DFT results

3C-SiC, -3% biaxial strain in the (001) plane, other dimensions held by DFT (PBE) → mean nearest-neighbour (NN) spacing 1.859 Å, shortest C–neighbor distance in the first coordination shell 1.859 Å, longest C–X distance (X = first-shell neighbor) 1.859 Å
InS, 2D form, +1.5% uniaxial strain in its plane, at right angles to a shortest lattice vector by MACE-MPA-0 (machine-learned potential) → strain energy per atom 1.393 meV/atom, uniaxial stress as force per unit width (positive for tension) 0.878 N/m
WMo3S4Se4 (Pm) by PBE+D3(BJ) → cell volume per atom 18.6 A^3/atom
orthorhombic Al2GaAs3 (Imm2) by r2SCAN meta-GGA (remark: doubtful) → electron band mass 0.33 m_e
AgGaO2 (P3m1) by DFT-LDA (remark: without LO-TO splitting) → ω_max(Γ) 745 cm-1 [experimental value: AgGaO2 (3-layer polytype, R-3m): highest zone-centre phonon = 674 cm⁻¹ (powder, Raman)]
monoclinic NiPS3 (C2/m), +1% uniaxial strain along [100], other dimensions held by PBE+D3(BJ) → maximum spin magnetic moment on a single atom 1.085 μ_B, strain energy per atom 0.729 meV/atom, axial stress under uniaxial loading (tensile positive) 1.473 GPa [experimental value: unstrained NiPS3 (monoclinic layered honeycomb, C2/m): ordered moment = 1.05 μB (for Ni, quoted from earlier experiment)]
orthorhombic NbTa2HfC4 (Cmmm), -1.5% uniaxial strain along [100] by PET-OMat-S (machine-learned potential) → strain energy per atom 3.264 meV/atom, axial stress under uniaxial loading (tensile positive) -6.151 GPa
monoclinic Bi4O3S3 (C2) by HSE06@PBE → calculated band gap E_g 1.39 eV